Within N12, monoclinic Al₄AsSbBi₂ in P2/m (at p = 1.5 GPa) is found to have a density of states within about 0.2 eV of the Fermi level of 0.400 states/eV per atom.
hexagonal Zr₂InN in P6₃/mmc (ε_biax = +2% in the (112̄0) plane) was studied in r2SCAN+SOC, where its density of states within about 0.2 eV of the Fermi level equals 0.416 states/eV per atom.
LaZnAl2Si in I4mm was studied in LDA, where its density of states within about 0.2 eV of the Fermi level equals 0.496 states/eV per atom.
Within r2SCAN+rVV10, fluorite-type CoSi₂ (ε_biax = +2% in the (111) plane) is found to have a density of states within about 0.2 eV of the Fermi level of 0.334 states/eV per atom, a mean Fermi velocity of 7.590 10⁵ m/s, a Drude plasma energy (mean over directions) of 6.431 eV, a Drude plasma energy (in the basal plane) of 6.385 eV, a Drude plasma energy (along c) of 6.521 eV and a resistivity times mean free path, ρλ (mean over directions) of 9.492 10⁻¹⁶ Ω m². Measurements on unstrained CoSi2 (Fm-3m) find a plasma energy of 5.8 eV (optical).
orthorhombic ordered W₀.₅Mo₀.₅Si in Imm2 was studied in HSE06, where its density of states within about 0.2 eV of the Fermi level equals 0.294 states/eV per atom and its mean Fermi velocity equals 5.240 10⁵ m/s.
cubic CdSe in Fm3̄m (ε_biax = +2% in the (001) plane) was studied in r²SCAN, where its density of states within about 0.2 eV of the Fermi level equals 0.175 states/eV per atom, its mean Fermi velocity equals 3.059 10⁵ m/s, its energy relative to the unstrained cell equals 6.263 meV/atom and its mean in-plane stress, positive in tension equals 2.293 GPa.
Within MS-PBEl, orthorhombic Nb₄Au in Fmmm is found to have a density of states within about 0.2 eV of the Fermi level of 0.880 states/eV per atom.
Within PBEsol, rhombohedral CuGaGe₂O₆ in R3 is found to have a density of states within about 0.2 eV of the Fermi level of 0.485 states/eV per atom, a shear modulus (Hill average) of 65.09 GPa, a Young's modulus (Hill average) of 174.0 GPa, an elastic constant C11 of 354.5 GPa, an elastic constant C12 of 154.2 GPa and an elastic constant C13 of 93.60 GPa.
Within PBEsol, BaCa in Pmmn (on the lattice of BaSr) is found to have a density of states within about 0.2 eV of the Fermi level of 1.437 states/eV per atom, a mean Fermi velocity of 2.166 10⁵ m/s, a Drude plasma energy (mean over directions) of 1.854 eV and a resistivity times mean free path, ρλ (mean over directions) of 39.01 10⁻¹⁶ Ω m².
Within HSE06, tetragonal Sc₂GeSi₂ in P4/mbm (remark: doubtful) is found to have a density of states within about 0.2 eV of the Fermi level of 0.317 states/eV per atom.
rhombohedral Sc₄Zn₃Al in R3̄m was studied in optPBE-vdW, where its density of states within about 0.2 eV of the Fermi level equals 0.838 states/eV per atom.
Within HSE12s, tetragonal Y₃Hg₂Ga in P4/mmm (cell parameters taken from Y₃Au₂Ga) is found to have a density of states within about 0.2 eV of the Fermi level of 0.559 states/eV per atom.
Within r²SCAN, Ba2N in P4/nmm (remark: doubtful) is found to have a density of states within about 0.2 eV of the Fermi level of 0.521 states/eV per atom.
trigonal V₂Os in P3̄m1 was studied in LDA, where its density of states within about 0.2 eV of the Fermi level equals 0.577 states/eV per atom.
tetragonal ZrPd₂Au in I4/mmm (at p = 10 GPa) was studied in PBEsol, where its density of states within about 0.2 eV of the Fermi level equals 0.310 states/eV per atom and its mean Fermi velocity equals 6.095 10⁵ m/s.
Within PBEsol, monoclinic IrAl in Pm (cell parameters taken from AgAl) (remark: doubtful: the average over energy may be far from the value at the Fermi level itself, and can even change the other way) is found to have a density of states within about 0.2 eV of the Fermi level of 0.401 states/eV per atom.
orthorhombic SnSe in Fmm2 (at p = 4 GPa) was studied in LDA, where its density of states within about 0.2 eV of the Fermi level equals 0.208 states/eV per atom and its mean Fermi velocity equals 5.126 10⁵ m/s.
Within HSE12s, monoclinic La₂Ag₂O₅ in C2/m is found to have a density of states within about 0.2 eV of the Fermi level of 0.192 states/eV per atom.
Within TM, TaV2SiC4 in P3m1 (+2% biaxial strain in the (10-10) plane, other dimensions held) is found to have a density of states within about 0.2 eV of the Fermi level of 0.616 states/eV per atom.
monoclinic PtV₂S₄Se₂ in C2/m was studied in rVV10, where its density of states within about 0.2 eV of the Fermi level equals 0.237 states/eV per atom, its shear modulus (Hill average) equals 21.38 GPa, its Young's modulus (Hill average) equals 55.47 GPa and its Poisson's ratio (Hill average) equals 0.298.
LaZnCu4 in F-43m was studied in vdW-DF3-opt1, where its density of states within about 0.2 eV of the Fermi level equals 0.485 states/eV per atom.
Ti2Nb3 in R-3m (on the lattice of Ti2W3) was studied in PBEsol, where its density of states within about 0.2 eV of the Fermi level equals 1.499 states/eV per atom, its Drude plasma energy (mean over directions) equals 5.569 eV, its Drude plasma energy (in the basal plane) equals 5.797 eV, its Drude plasma energy (along c) equals 5.083 eV, its resistivity times mean free path, ρλ (mean over directions) equals 6.614 10⁻¹⁶ Ω m² and its resistivity times mean free path, ρλ (in the basal plane) equals 6.016 10⁻¹⁶ Ω m².
Heusler Co₂FeSi (-3.6% [001] uniaxial strain, lateral dimensions fixed) was studied in LDA, where its density of states within about 0.2 eV of the Fermi level equals 1.357 states/eV per atom, its mean Fermi velocity equals 1.976 10⁵ m/s, its spin polarisation near the Fermi level equals -67.69 %, its largest spin moment on one atom equals 2.390 μB, its energy relative to the unstrained cell equals 12.35 meV/atom and its uniaxial stress, positive in tension equals -11.10 GPa. As measured, unstrained Co2FeSi (L2_1 full Heusler, Fm-3m) has an ordered moment of 2.6 μB (for Fe, 300 K, XMCD at L2).
antiperovskite Ca₃AuN was studied in r2SCAN+SOC, where its density of states within about 0.2 eV of the Fermi level equals 0.402 states/eV per atom.
Within r²SCAN, trigonal Hf₃PtZn₂ in P3̄m1 is found to have a density of states within about 0.2 eV of the Fermi level of 0.827 states/eV per atom, a Drude plasma energy (mean over directions) of 3.495 eV, a Drude plasma energy (in the basal plane) of 3.478 eV, a Drude plasma energy (along c) of 3.529 eV, a resistivity times mean free path, ρλ (mean over directions) of 12.84 10⁻¹⁶ Ω m² and a resistivity times mean free path, ρλ (in the basal plane) of 12.61 10⁻¹⁶ Ω m².
trigonal PbHg₂SeTe₂ in P3m1 was studied in LDA, where its density of states within about 0.2 eV of the Fermi level equals 0.344 states/eV per atom.
ZrAu6Al in P4/mmm was studied in r²SCAN, where its density of states within about 0.2 eV of the Fermi level equals 0.553 states/eV per atom.
Within PBEsol, cubic YTiPdCu in F4̄3m is found to have a density of states within about 0.2 eV of the Fermi level of 1.269 states/eV per atom, a mean Fermi velocity of 2.587 10⁵ m/s, a spin polarisation near the Fermi level of 28.47 %, a largest spin moment on one atom of 0.541 μB, a Drude plasma energy (mean over directions) of 4.285 eV and a resistivity times mean free path, ρλ (mean over directions) of 8.999 10⁻¹⁶ Ω m².
Within HISS+SOC, cubic In₃Zn in Pm3̄m (remark: doubtful: differences from other cells or methods may come from unequal k-meshes, smearings or other settings) is found to have a density of states within about 0.2 eV of the Fermi level of 0.339 states/eV per atom and a mean Fermi velocity of 16.28 10⁵ m/s.
B2 ZnMn was studied in PBEsol, where its density of states within about 0.2 eV of the Fermi level equals 0.549 states/eV per atom, its mean Fermi velocity equals 3.023 10⁵ m/s, its spin polarisation near the Fermi level equals -52.51 % and its largest spin moment on one atom equals 2.815 μB. In experiments on Mn0.50Zn0.50 (alloy, β1, CsCl type, Pm-3m), the ordered moment is 3.4 μB (for Mn, canted, total Mn moment, neutron diffraction).
orthorhombic CaAg₄P₂ in Cmmm (at p = 5 GPa) was studied in HSE06, where its density of states within about 0.2 eV of the Fermi level equals 0.181 states/eV per atom.
rhombohedral Ru₂Cu in R32 (cell parameters taken from Ru₂Pt) was studied in PBEsol, where its density of states within about 0.2 eV of the Fermi level equals 1.422 states/eV per atom, its Drude plasma energy (mean over directions) equals 2.841 eV, its Drude plasma energy (in the basal plane) equals 2.924 eV, its Drude plasma energy (along c) equals 2.666 eV, its resistivity times mean free path, ρλ (mean over directions) equals 10.41 10⁻¹⁶ Ω m² and its resistivity times mean free path, ρλ (in the basal plane) equals 10.68 10⁻¹⁶ Ω m².